Computed values

tetragonal BaLi2SiTe4 [I-42m, tetragonal] by r²SCAN → BTE-calculated LTC along the a axis at 300 K using r2SCAN 2.11 W/(m·K), κ_lat,b (300 K, BTE, r2SCAN) 2.11 W/(m·K), c-axis lattice thermal conductivity at 300 K from the Boltzmann transport equation with r2SCAN 1.62 W/(m·K), phonon mean free path at 50% cumulative lattice thermal conductivity at 300 K (BTE, r2SCAN) 21.0 nm, isotope-pure κph at T = 300 K, averaged over directions (BTE, r2SCAN) 1.99 W/(m·K), 4-phonon to total scattering rate ratio for heat-carrying modes (phonon BTE, r2SCAN, 300 K) 11.4 %
orthorhombic antiperovskite Ba3GeO, temperature: 300 by HSE06 → HSE06 lattice thermal conductivity κ_lat in the c direction at 300 K from the phonon Boltzmann equation 1.12 W/(m·K) [experiment: thermal conductivity 0.77 W/(m K) (polycrystal, 80.4% dense, 300 K, less the electrons' part, laser flash)]
monoclinic NbCsOBr4 [C2, monoclinic] by HSEsol → volume 30.6 Å³ per atom
rhombohedral ZrBi6O12 [R-3, rhombohedral] by r²SCAN (remark: the magnetic order is undecided) → net spin moment 0.10 μB/atom
CdNi2TeO6 [R3] by r²SCAN+U → density 6.66 g cm⁻³, energy relative to the most stable decomposition products 8 meV per atom
orthorhombic GaMgAgSe3 [C222, orthorhombic] by HSE06 → computed band gap Eg 1.65 eV
In4AsP3 [Amm2] by r²SCANh → optical permittivity ε_opt 9.62, minimum optical phonon frequency at q = 0 50 cm-1, highest zone-centre phonon wavenumber with the longitudinal-optical (LO) correction 339 cm-1
(0001)-oriented trigonal Ga2Bi2Se5 surface [P-3m1, trigonal] by r²SCAN+rVV10 → surface energy σ 0.15 J/m^2
Ag2Ga2Se3S [C2] by r²SCANh, of the electrons alone, at long wavelengths → birefringence 0.063, refraction index 2.583
trigonal InBi4Te7 [P-3m1, trigonal] by r²SCAN+rVV10, with independent particles → 248 nm k value of the film 1.88, n (film, λ = 248 nm) 0.70
shandite-type Tl2Ni3S2 by r²SCAN+rVV10 → density 9.08 g cm⁻³, energy relative to the most stable decomposition products -12 meV per atom, cohesive energy Ec 3.99 eV/atom, total DOS at the Fermi energy 0.55 per eV per atom
(10-12)-oriented hexagonal Cu2Mg surface [P63/mmc, hexagonal] by r²SCAN → electron work function 3.82 eV
CuPt-ordered In0.5Ga0.5P [R3m, rhombohedral] by ensemble Monte Carlo (on r²SCAN's valleys corrected by HSE06) → percentage fall in electron velocity from its maximum on doubling the field 27 %, peak electron drift velocity 2.21 10⁷ cm/s, field required for 90% of maximum electron velocity 11 kV/cm, electron mobility parallel to the electric field (Monte Carlo) 3800 cm² V⁻¹ s⁻¹, electric field at peak electron drift velocity 15 kV/cm, mean electron energy ⟨E⟩ (F = 100 kV/cm) 0.693 eV
TiRh3 [Pm-3m] by r²SCAN → spectral bandwidth of optical hyperbolicity 0.00 eV, CIELAB chroma C*ab 6, CIELAB lightness 84, red–green coordinate a* 4, b* value -5, smallest principal plasma frequency ħω_p 6.18 eV
orthorhombic IrScGe [Pnma, orthorhombic] by r²SCAN → ωp,mid/ωp,max (principal values) 0.91, solar absorption efficiency of a flat surface 52 %, luminous transmittance in daylight (10 nm film) 25 %, LSPR quality factor −ε′/ε″ (λ = 633 nm) 0.00, R at 633 nm 47 %, difference in %R between polarizations (λ = 633 nm) 5 points
monoclinic V3Sr2O8 [C2/m, monoclinic] by r²SCAN+U → volume 13.1 Å³ per atom